crystal	functional	volume [A^3/atom]	lab value
cubic perovskite barium ruthenate	DFT (PBEsol)	12.7	BaRuO3 (R-3m): volume = 13.78 Å³/atom (diffraction)